Simulation summary

TaAl5 (R-3c) (+1.5% uniaxial strain along [0001]) was studied in EAM (force field) (remark: doubtful: it relaxed to a cell whose proportions differ from the given one's by over 8%), where its mean atomic volume equals 17 Å³ per atom. Within PET-OMAD-S (machine-learned potential), hexagonal RuTiCN (P6$_3$mc) (at a pressure of 6 GPa) is found to have a mean atomic volume of 10 Å³ per atom. Within DFT (PBEsol), tetragonal CoSn$_2$ (cobalt distannide) (I4/mcm) is found to have a mean atomic volume of 18 Å³ per atom. In the lab, CoSn2 (I4/mcm) shows a volume of 18.42 Å³/atom (diffraction). Within DFT (PBEsol), orthorhombic Pb$_2$O$_3$ (lead sesquioxide) (Cmcm) is found to have a mean atomic volume of 15 Å³ per atom. In the lab, Pb2O3 (P21/c) shows a volume of 15.28 Å³/atom (diffraction).